Calculated properties

Calculations on TiS (space group R-3m) with PBE yield a density of states within about 0.2 eV of the Fermi level of 0.820 states/eV per atom.

Calculations on β-cobalt with PW91 yield a density of states within about 0.2 eV of the Fermi level of 1.190 states/eV per atom, a mean Fermi velocity of 3.691 10⁵ m/s, a spin polarisation near the Fermi level of -73.75 % and a largest spin moment on one atom of 1.715 μB. Experiment gives Co (cubic close-packed (fcc), nanocrystalline, Fm-3m) an ordered moment of 1.8 μB (film, 21.6 nm, for Co, 300 K, SQUID magnetometry).

Calculations on Ta3V3GaGe (space group R3) (at 10 GPa) with PBE yield a density of states within about 0.2 eV of the Fermi level of 1.458 states/eV per atom.

Calculations on LiTlIn2C2 (space group P-6m2) with r2SCAN yield a density of states within about 0.2 eV of the Fermi level of 0.246 states/eV per atom, a shear modulus (Hill average) of 14.10 GPa, a Young's modulus (Hill average) of 37.45 GPa, an elastic constant C11 of 69.46 GPa, an elastic constant C12 of 35.49 GPa and an elastic constant C13 of 20.32 GPa.

With GFN1-xTB (tight binding), we obtain for titanium monoxide (space group P6$_3$/mmc, No. 194) a density of states within about 0.2 eV of the Fermi level of 0.848 states/eV per atom, a mean Fermi velocity of 0.833 10⁵ m/s and an energy relative to the C2/m structure of 205.8 meV/atom.

Calculations on SiPbN2F2 (space group Cmmm) (at 5 GPa) with PBEsol (remark: doubtful) yield a density of states within about 0.2 eV of the Fermi level of 0.117 states/eV per atom.

Calculations on Hf$_4$CN$_3$ (space group R$\bar{3}$m, No. 166) with r2SCAN yield a density of states within about 0.2 eV of the Fermi level of 0.259 states/eV per atom and an energy relative to the C2/m (form 1) structure of 13.16 meV/atom.

With rVV10, we obtain for SnPtSe$_4$ (space group P$\bar{3}$m1, No. 164) (-0.5% biaxial strain in the (0001) plane) a density of states within about 0.2 eV of the Fermi level of 0.176 states/eV per atom, an energy relative to the unstrained cell of 0.411 meV/atom and a mean in-plane stress, positive in tension of -0.584 GPa.

Calculations on ordered AgCd$_{0.5}$Mg$_{0.5}$ (space group Pmm2, No. 25) (on the lattice of Ag2CdTl) with PBE yield a density of states within about 0.2 eV of the Fermi level of 0.381 states/eV per atom.

Calculations on TiNiGeSi (space group Pm, No. 6) (+3% uniaxial strain along [100], other dimensions held) with PBEsol yield a density of states within about 0.2 eV of the Fermi level of 0.598 states/eV per atom, an energy relative to the unstrained cell of 8.590 meV/atom and a uniaxial stress, positive in tension of 7.062 GPa.

Calculations on niobium dioxide (space group I4$_1$/amd, No. 141) (+3% biaxial strain in the (001) plane) with PBEsol yield a density of states within about 0.2 eV of the Fermi level of 0.315 states/eV per atom, an energy relative to the unstrained cell of 41.55 meV/atom and a mean in-plane stress, positive in tension of 17.84 GPa.

With r2SCAN+rVV10, we obtain for MoReSe$_4$ (space group P$\bar{6}$m2, No. 187) (on the lattice of MoReS4) a density of states within about 0.2 eV of the Fermi level of 0.473 states/eV per atom.

With PBE, we obtain for simple cubic Ge (space group Pm-3m) a density of states within about 0.2 eV of the Fermi level of 0.482 states/eV per atom, a mean Fermi velocity of 14.11 10⁵ m/s, a shear modulus (Hill average) of 23.73 GPa, a Young's modulus (Hill average) of 63.85 GPa, an elastic constant C11 of 147.1 GPa and an elastic constant C12 of 29.65 GPa. As measured, Ge (Fd-3m) has a Young's modulus of 128 GPa. As measured, Ge (cubic, Fd-3m) has a shear modulus of 53.82 GPa (298 K).

Calculations on Mn$_2$PdZn (space group P4/mmm, No. 123) with PBE (remark: not the ground state) yield a density of states within about 0.2 eV of the Fermi level of 0.610 states/eV per atom, a mean Fermi velocity of 4.420 10⁵ m/s, a spin polarisation near the Fermi level of -39.86 % and a largest spin moment on one atom of 3.644 μB.

With r2SCAN, we obtain for TiTa$_2$NbC$_4$ (space group Cmmm, No. 65) (+4.5% shear strain between [100] and [001]) a density of states within about 0.2 eV of the Fermi level of 0.323 states/eV per atom, an energy relative to the unstrained cell of 18.52 meV/atom and a shear stress of 12.19 GPa.

Calculations on PdNi (space group R$\bar{3}$m, No. 166) (+2% biaxial strain in the (0001) plane) with LDA yield a density of states within about 0.2 eV of the Fermi level of 1.622 states/eV per atom, a mean Fermi velocity of 2.864 10⁵ m/s, a spin polarisation near the Fermi level of -71.39 %, a largest spin moment on one atom of 0.765 μB, an energy relative to the unstrained cell of 11.37 meV/atom and a mean in-plane stress, positive in tension of 7.261 GPa.

With RPBE, we obtain for titanium monosilicide (space group Cmmm, No. 65) (+4.5% biaxial strain in the (010) plane, other dimensions held) a density of states within about 0.2 eV of the Fermi level of 0.606 states/eV per atom, an energy relative to the unstrained cell of 51.50 meV/atom and a mean in-plane stress, positive in tension of 11.40 GPa.

With LAK, we obtain for WMoN (space group P2/m, No. 10) a density of states within about 0.2 eV of the Fermi level of 0.516 states/eV per atom.

Calculations on PbBi$_2$RuO$_6$ (space group Pmm2, No. 25) (at 4 GPa) with optB86b-vdW yield a density of states within about 0.2 eV of the Fermi level of 0.287 states/eV per atom.

With LDA, we obtain for Ca$_2$TiBiO$_6$ (space group Fm$\bar{3}$m, No. 225) (on the lattice of Sr2TiBiO6) a density of states within about 0.2 eV of the Fermi level of 0.194 states/eV per atom.

With PBE, we obtain for Mn3FePd3Ni (space group Imm2) (remark: not the ground state) a density of states within about 0.2 eV of the Fermi level of 0.758 states/eV per atom, a spin polarisation near the Fermi level of -64.58 % and a largest spin moment on one atom of 3.728 μB.

Calculations on HfTa4C5 (space group C2/m) (+3% shear strain between [010] and [001]) with PBEsol yield a density of states within about 0.2 eV of the Fermi level of 0.278 states/eV per atom, an energy relative to the unstrained cell of 8.463 meV/atom and a shear stress of 8.038 GPa.

Calculations on MoAs2 (space group C2/m) (on the lattice of NbAs2) with PBE yield a density of states within about 0.2 eV of the Fermi level of 0.458 states/eV per atom.

Calculations on CsCl-type CaTl with LDA yield a density of states within about 0.2 eV of the Fermi level of 0.472 states/eV per atom and a mean Fermi velocity of 8.994 10⁵ m/s.

Calculations on CaCoNiBi$_2$ (space group I$\bar{4}$m2, No. 119) with r2SCAN yield a density of states within about 0.2 eV of the Fermi level of 0.468 states/eV per atom, a spin polarisation near the Fermi level of -22.89 % and a largest spin moment on one atom of 1.487 μB.

Calculations on MoPt (space group P-6m2) (-1% biaxial strain in the (0001) plane) with WC yield a density of states within about 0.2 eV of the Fermi level of 0.751 states/eV per atom, a mean Fermi velocity of 5.770 10⁵ m/s, an energy relative to the unstrained cell of 6.152 meV/atom and a mean in-plane stress, positive in tension of -5.606 GPa.

With LDA, we obtain for molybdenum mononitride (space group P6$_3$/mmc, No. 194) a density of states within about 0.2 eV of the Fermi level of 0.400 states/eV per atom.

Calculations on Hf$_2$Ti$_2$NbN$_5$ (space group Cm, No. 8) (+2% uniaxial strain along [001]) with WC yield a density of states within about 0.2 eV of the Fermi level of 0.321 states/eV per atom.

With PBEsol, we obtain for ordered PtSb$_{0.5}$As$_{0.5}$ (space group P$\bar{6}$m2, No. 187) (-1% biaxial strain in the (0001) plane) (remark: doubtful: the average over energy may be far from the value at the Fermi level itself, and can even change the other way) a density of states within about 0.2 eV of the Fermi level of 0.497 states/eV per atom.

Calculations on ordered FeSn$_{0.25}$Si$_{0.75}$ (space group R3, No. 146) with PBE yield a density of states within about 0.2 eV of the Fermi level of 0.845 states/eV per atom, a spin polarisation near the Fermi level of -68.10 % and a largest spin moment on one atom of 1.399 μB.

With PW91, we obtain for InAl$_3$C$_3$ (space group P$\bar{6}$m2, No. 187) (+1% uniaxial strain along [0001], other dimensions held) a density of states within about 0.2 eV of the Fermi level of 0.264 states/eV per atom.

Calculations on B1 hafnium carbide (-0.8% biaxial strain in the (001) plane) with r2SCAN yield a density of states within about 0.2 eV of the Fermi level of 0.130 states/eV per atom.